Computed values

## orthorhombic Sn2AsBr [Pmn2_1, no. 31], 2D sheet, 2 layers
rev-vdW-DF2 results
cleavage energy: 0.30 J/m2

## Ga3AlN2As2 [Cmm2]
LDA results
remark: doubtful
density of states within about 0.4 eV of the Fermi level: 0.128 states/eV per atom

## Na2AgBi3S6 [P-1], neutral Ag-on-Na antisite, 24-atom cell, from the pure elements
r²SCAN results
remark: doubtful: it includes the strain energy of another functional's geometry
formation energy: 2.36 eV

## orthorhombic CaI2 (calcium iodide) [Pnnm, no. 58]
LDA results
formation energy: -2.01 eV/atom
measured: CaI2 (P-3m1): formation enthalpy -535.9 kJ/mol (298 K)

## Li6VBr4Cl4 [I4/mmm]
r²SCAN results
largest spin moment on one atom: 2.652 μB

## beta-potassium bismuth sulfide
r²SCAN results
volume: 27.3 Å³/atom
measured: volume 27.18 Å³/atom (293 K, diffraction)

## (1 1 0)-oriented tetragonal CoPdNi surface [I4mm, no. 107], 9.2 Å film
PBEsol results
mean distance to the nearest neighbour: 2.418 Å
distance between the film's outermost nuclei: 7.565 Å
shortest distance between two atoms: 2.317 Å

## trigonal ordered Ga0.75Al0.25N [P3m1, no. 156], C incorporated on the N sublattice (C_{N}) (site 3 of 4), 1 in 16
LDA results
remark: doubtful: it includes the strain energy of another functional's geometry
substitution energy: 4.06 eV

## hexagonal AgCuAl2O4 [P-6m2, no. 187]
SevenNet-l3i5 (machine-learned potential) results
shear modulus (Hill average): 55.99 GPa
Young's modulus (Hill average): 150.1 GPa
elastic constant C11: 277.5 GPa
elastic constant C12: 84.83 GPa
elastic constant C13: 70.04 GPa
elastic constant C33: 429.0 GPa

## hexagonal Sb2Ge3O9 [P6_3/m, no. 176], 2D sheet, 2 layers
LDA results
electron affinity: 2.25 eV

## (1 0 0)-oriented body-centered tetragonal zinc oxide surface, 8.3 Å film
PBEsol results
mean distance to the nearest neighbour: 1.892 Å
distance between the film's outermost nuclei: 6.094 Å
shortest distance between two atoms: 1.849 Å

## (1 0 0)-oriented tetragonal BiSi2TaO8 surface [I-4m2, no. 119], 10.3 Å film
MACE-MPA-0 (machine-learned potential) results
surface energy: 0.44 J/m2

## (1 1 0)-oriented CsCl-type LaHg surface [Pm-3m, no. 221], 8.3 Å film
PBE results
density of states within about 0.2 eV of the Fermi level: 1.220 states/eV per atom

## (1 0 0)-oriented orthorhombic CoAgIr surface [Imm2, no. 44], 4.0 Å film
PBEsol results
surface energy: 2.38 J/m2

## GaB2N2As [Cm]
PBE results
remark: doubtful: the gap is so narrow that the bands may be inverted
mean electron effective mass: 0.35 m_e

## rhombohedral NaCrSe2 [R-3m, no. 166]
PBEsol0 results
net magnetic moment: 0.75 μB/atom
measured: saturation moment per atom 0.75 μB (single crystal, in a saturating field, 2 K, SQUID magnetometry)

## orthorhombic InCl (indium(I) chloride) [Cmcm, no. 63], (0 0 1)-oriented surface, 13.4 Å film
PBEsol results
ionization energy: 4.87 eV

## tetragonal Ti2Nb2C3N [I4/mmm, no. 139]
PET-OMAD-S (machine-learned potential) results
shear modulus (Hill average): 164.8 GPa
Young's modulus (Hill average): 409.9 GPa
highest zone-centre vibration of the computed cell: 663.8 cm⁻¹
energy of mixing from TiNbN2 and TiNbC2 in the P4/mmm structure: -7.493 meV/atom
Poisson's ratio (Hill average): 0.244
longitudinal speed of sound in a polycrystal: 8.560 km/s

## hexagonal ordered GaS0.5Se0.5 [P-6m2, no. 187]
revPBE+D3(BJ) results
calculated band gap: 1.02 eV

## t-hafnium oxide, neutral vacant Hf site (Va_{Hf}), under -3% of biaxial strain in the (001) plane, 24-atom cell, O-rich
optB86b-vdW results
remark: doubtful: it includes the strain energy of another functional's geometry
formation energy: 5.23 eV

## CoAg2Cu [Ama2]
PBEsol results
net magnetic moment: 0.35 μB/atom

## rhombohedral BiSbI6 [R3, no. 146], 2D sheet, 1 layer
PBE+D3(BJ) results
mean distance to the nearest neighbour: 3.046 Å
height between the outermost atoms: 3.612 Å
lattice constant a: 7.476 Å

## tetragonal ordered Rb0.5Na0.5H [P4/mmm, no. 123]
PBEsol results
highest zone-centre vibration of the computed cell: 795.6 cm⁻¹

## InAlCTe [R3m], (11-20) surface, 3.6 Å film
PBE results
ionization energy: 4.94 eV

## (0 0 1)-oriented bct indium surface, 9.1 Å film
PBEsol results
remark: doubtful
density of states within about 0.2 eV of the Fermi level: 0.581 states/eV per atom

## H2NiO2 [P-3m1], sheet, 3 layers
LDA+U results
net magnetic moment: 0.40 μB/atom

## (1 0 0)-oriented orthorhombic ordered Zr0.5Ti0.5O2 surface [Pmma, no. 51], 9.7 Å film
r²SCAN results
electron affinity: 4.05 eV

## bct tin [I4/mmm, no. 139], neutral interstitial C (C_{i}), 32-atom cell, from the pure elements
PBE+D3 results
formation energy: 2.45 eV

## hexagonal RuNiSi [P-62m, no. 189]
LDA results
density of states within about 0.2 eV of the Fermi level: 1.163 states/eV per atom

## wurtzite InP [P63mc], (10-10) surface, 10.7 Å film
LDA results
mean distance to the nearest neighbour: 2.481 Å
distance between the film's outermost nuclei: 8.825 Å
shortest distance between two atoms: 2.423 Å

## Ge2STe [Cm], (010) surface, 8.0 Å film
LDA results
remark: doubtful: it includes the strain energy of another functional's geometry
surface energy: 0.39 J/m2

## MgSc4In2HfO12 [C2]
PBE results
formation energy: -2.81 eV/atom